Simulation summary

## Mg2Cd3S4Se in Imm2
SCAN results
calculated energy gap: 2.06 eV

## Al2BAs3 in I-4m2, at 2 GPa
r²SCANh results
calculated energy gap: 1.61 eV

## CaInGe in P3m1
HSE06 hybrid DFT results
calculated energy gap: 0.00 eV

## TiO in P-62m, +4.5% biaxial strain in the (0001) plane, other dimensions held
GFN1-xTB (tight binding) results
calculated energy gap: 0.00 eV

## Al3PAsSb in C222, -2% uniaxial strain along [010]
HLE17 results
calculated energy gap: 1.88 eV

## GaRhF6 in R-3, on the lattice of InRhF6
HSE06 hybrid DFT results
calculated energy gap: 3.38 eV

## CrFe2GaC in P4/mmm
HSE06 hybrid DFT results
calculated energy gap: 0.00 eV

## Hf4RhCu in P4/mmm
HSE06 hybrid DFT results
calculated energy gap: 0.00 eV

## HfTiMoZn in F-43m
HSE06 hybrid DFT results
calculated energy gap: 0.00 eV

## SrMgAuSi2 in F222
LDA (VWN) results
calculated energy gap: 0.00 eV

## Fr2Rb4I5Br in C2/m
HSE06 hybrid DFT results
calculated energy gap: 4.65 eV

## YInOSe2 in Aem2, on the lattice of LaInOSe2
DFT (PBEsol) results
calculated energy gap: 0.86 eV

## V2PtS2Se4 in P3m1
HISS results
calculated energy gap: 0.00 eV

## Au3Zn in P4/mmm
HSE12 results
calculated energy gap: 0.00 eV

## Ge2N2O in Cmc21, +1% uniaxial strain along [010]
revPBE0 results
calculated energy gap: 5.24 eV

## Mg3ZnSe4 in Amm2, +2% biaxial strain in the (010) plane, other dimensions held
HSE06 hybrid DFT results
calculated energy gap: 2.96 eV

## CuPd2Sn in Fm-3m
BEEF-vdW results
calculated energy gap: 0.00 eV

## half-Heusler HfPdSn
r²SCANh results
calculated energy gap: 0.82 eV

## BaZn2GaSn in I4mm
HSE06 hybrid DFT results
calculated energy gap: 0.00 eV

## delafossite ScCuO2 in R-3m, -3.6% uniaxial strain along [0001]
sX-LDA results
calculated energy gap: 3.97 eV
observed: unstrained ScCuO2 (3-layer polytype, R-3m): optical gap = 3.88 eV (powder, UV-vis absorption spectra)

## Be2Cd2Se3Te in Pm
evGW@r²SCAN results
calculated energy gap: 2.00 eV

## HP1-silicon disulfide, at 8 GPa
HSE06+D3 results
calculated energy gap: 3.16 eV

## LaPdZnGe2 in I-4m2
AM05 results
calculated energy gap: 0.00 eV

## RuO4 in I-42m, at 6 GPa
r²SCAN+rVV10 results
calculated energy gap: 2.07 eV